Computed values

- Sc$_{2}$ZnAl (space group Pmma, orthorhombic): DFT (PBEsol) (remark: without LO-TO splitting) highest-frequency Γ mode without LO–TO splitting 344 1/cm
- Sr$_{2}$Au (space group Cmce, orthorhombic): hybrid DFT (HSE06) (remark: without LO-TO splitting) highest-frequency Γ mode without LO–TO splitting 101 1/cm
- ZrTaC (space group R3m, rhombohedral): DFT (PBEsol) (remark: without LO-TO splitting) highest-frequency Γ mode without LO–TO splitting 646 1/cm
- Nb$_{5}$Pt (space group Cmmm, orthorhombic): DFT (PBEsol) (remark: without LO-TO splitting) highest-frequency Γ mode without LO–TO splitting 244 1/cm
- YScAg$_{4}$ (space group C2/m, monoclinic), +1.5% equibiaxial strain in (010): SevenNet-0 (machine-learned potential) (remark: without LO-TO splitting) highest-frequency Γ mode without LO–TO splitting 202 1/cm
- La2PdCuGe2 (space group P-6m2), at 3 GPa: MACE-MPA-0 (machine-learned potential) (remark: without LO-TO splitting) highest-frequency Γ mode without LO–TO splitting 201 1/cm
- B2 AuMg (space group Pm$\bar{3}$m, cubic), +1.5% equibiaxial strain in (001): MACE-MPA-0 (machine-learned potential) (remark: without LO-TO splitting) highest-frequency Γ mode without LO–TO splitting 180 1/cm
- TaNb2 (space group Cmcm): hybrid DFT (HSE06) (remark: without LO-TO splitting) highest-frequency Γ mode without LO–TO splitting 199 1/cm
- ScAgGa (space group P$\bar{6}$m2, hexagonal), -0.75% strain applied along the [1$\bar{1}$00] axis: DFT (PBEsol) (remark: without LO-TO splitting) highest-frequency Γ mode without LO–TO splitting 220 1/cm
- Hf$_{2}$OSe (space group R3m, rhombohedral): MACE-MPA-0 (machine-learned potential) (remark: without LO-TO splitting) highest-frequency Γ mode without LO–TO splitting 281 1/cm
- ZnInGa (space group P4/nmm): hybrid DFT (HSE06) (remark: without LO-TO splitting) highest-frequency Γ mode without LO–TO splitting 157 1/cm
- La2Pd2PSbO2 (space group P4mm): DFT (r2SCAN) (remark: without LO-TO splitting) highest-frequency Γ mode without LO–TO splitting 385 1/cm
- copper(II) sulfide (space group P6$_{3}$mc, hexagonal): DFT (r2SCAN) (remark: without LO-TO splitting) highest-frequency Γ mode without LO–TO splitting 328 1/cm; vs experimental value: CuS (P63/mmc): highest zone-centre phonon = 475 cm⁻¹ (film, Raman spectroscopy)
- geikielite (magnesium titanate) (space group R$\bar{3}$, rhombohedral), -3.6% [1$\bar{1}$00] uniaxial strain, lateral dimensions fixed: DFT (r2SCAN) (remark: without LO-TO splitting) highest-frequency Γ mode without LO–TO splitting 749 1/cm; vs experimental value: unstrained MgTiO3 (R-3): highest zone-centre phonon = 714 cm⁻¹ (powder, 293 K, Raman spectroscopy)
- Ca$_{2}$Cu$_{2}$BiAs (space group P$\bar{6}$m2, hexagonal): PET-OMAD-S (machine-learned potential) (remark: without LO-TO splitting) highest-frequency Γ mode without LO–TO splitting 225 1/cm
- Ta$_{5}$VCN$_{5}$ (space group P3m1, trigonal): DFT (PBEsol) (remark: without LO-TO splitting) highest-frequency Γ mode without LO–TO splitting 703 1/cm
- La$_{2}$Pt$_{2}$Al (space group Immm, orthorhombic), lattice fixed to that of La$_{2}$Ni$_{2}$Al: DFT (r2SCAN) (remark: without LO-TO splitting) highest-frequency Γ mode without LO–TO splitting 332 1/cm
- SnTiS2Se2 (space group P3m1), at 6 GPa: rVV10 (remark: without LO-TO splitting) highest-frequency Γ mode without LO–TO splitting 344 1/cm
- TiRh2Ge2 (space group I4/mmm), +1% biaxial strain in the (001) plane: DFT (PBEsol) (remark: without LO-TO splitting) highest-frequency Γ mode without LO–TO splitting 345 1/cm
- Mo$_{3}$As (space group Pm$\bar{3}$n, cubic), lattice fixed to that of Nb$_{3}$As: DFT (PBEsol) (remark: doubtful; without LO-TO splitting) highest-frequency Γ mode without LO–TO splitting 209 1/cm
- rock-salt ScN (space group Fm-3m), +1.5% biaxial strain in the (110) plane: PET-OMat-S (machine-learned potential) (remark: without LO-TO splitting) highest-frequency Γ mode without LO–TO splitting 266 1/cm; vs experimental value: ScN (Fm-3m): highest zone-centre phonon = 340.7 cm⁻¹ (film, spectroscopic ellipsometry)
- tantalum pentoxide (space group Cmmm, orthorhombic), strained +1.2% in shear between [100] and [010]: DFT (PBEsol) (remark: without LO-TO splitting) highest-frequency Γ mode without LO–TO splitting 855 1/cm
- In$_{2}$Te (space group R$\bar{3}$m, rhombohedral), at 6 GPa: DFT (r2SCAN) (remark: without LO-TO splitting) highest-frequency Γ mode without LO–TO splitting 153 1/cm
- TaHfSi (space group Fmmm): PET-OMAD-S (machine-learned potential) (remark: without LO-TO splitting) highest-frequency Γ mode without LO–TO splitting 376 1/cm
- silica (space group P2$_{1}$/c, monoclinic): DFT (r2SCAN) (remark: without LO-TO splitting) highest-frequency Γ mode without LO–TO splitting 1214 1/cm; vs experimental value: SiO2 (rutile (stishovite), P42/mnm): highest zone-centre phonon = 967 cm⁻¹ (Raman scattering)
- LaMg (space group Cmcm, orthorhombic): DFT (r2SCAN) (remark: without LO-TO splitting) highest-frequency Γ mode without LO–TO splitting 245 1/cm
- Ti$_{4}$P$_{5}$ (space group I4/m, tetragonal): PET-OMat-S (machine-learned potential) (remark: without LO-TO splitting) highest-frequency Γ mode without LO–TO splitting 377 1/cm
- ordered Ba$_{2}$Si$_{0.5}$Ge$_{0.5}$O$_{2}$Se$_{2}$ (space group Pm, monoclinic): DFT (PBEsol) (remark: without LO-TO splitting) highest-frequency Γ mode without LO–TO splitting 865 1/cm
- BaCuInSi$_{2}$ (space group I$\bar{4}$m2, tetragonal): DFT (PBEsol) (remark: without LO-TO splitting) highest-frequency Γ mode without LO–TO splitting 384 1/cm
- YHBrI (space group P6$_{3}$mc, hexagonal), -2% strain applied along the [0001] axis: PET-OMAD-S+D3(BJ) (machine-learned potential) (remark: without LO-TO splitting) highest-frequency Γ mode without LO–TO splitting 1051 1/cm
- SnGe5S2Te4 (space group Cm): DFT (PBEsol) (remark: without LO-TO splitting) highest-frequency Γ mode without LO–TO splitting 202 1/cm
- Mo$_{3}$Rh (space group Immm, orthorhombic): DFT (PBEsol) (remark: without LO-TO splitting) highest-frequency Γ mode without LO–TO splitting 243 1/cm